Compound  Space group  Case  Functional  Remark  Result  expt.
TaZn₈ (100) surface  I4/mmm, no. 139  slab thickness = 12.3 Å  WC  -  density of states within about 0.2 eV of the Fermi level 0.379 states/eV per atom  -
cubic indium(III) nitride  -  Rh incorporated on the In sublattice, on 1 of 16 sublattice sites  DFT (r2SCAN)  doubtful  net spin moment of the cell 1.038 μB; largest spin moment on one atom 0.608 μB  -
Ge₂Sb₂SeTe₄ (010) surface  Cm, no. 8  slab thickness = 11.8 Å  DFT (PBEsol)  -  theoretical smallest direct gap 0.475 eV  Ge2Sb2SeTe4 (alloy, R-3m): band gap = 0.59 eV (film, FTIR reflectance and ellipsometry)
CaLaCo₄P₄ (101) surface  P4/mmm, no. 123  slab thickness = 14.2 Å  DFT (PBEsol)  -  theoretical band gap 0.00 eV  -
B2 ruthenium aluminide  Pm-3m, no. 221  -  DFT (LDA)  -  density of states within about 0.4 eV of the Fermi level 0.765 states/eV per atom  -
Sn₅S₄Se₆  P3m1, no. 156  neutral S vacancy (site 4 of 4), simulation box of 45 atoms  HSE06+D3  -  theoretical widest gap near the Fermi level 1.297 eV; theoretical gap between filled and empty levels 1.297 eV  undoped SnS0.8Se1.2 (alloy, P-3m1): band gap = 1.53 eV (300 K, piezoreflectance)
Cu14ZnIn  P4/mmm  neutral Cu vacancy (site 5 of 5), 32-atom cell  DFT (r2SCAN)  -  mean outward shift of the defect site's first shell of neighbours -0.019 Å; largest shift of a host atom 0.183 Å  -
ZrTaSi  I4/mmm  -  PET-OMat-S (machine-learned potential)  -  volume 18.3 Å³/atom  -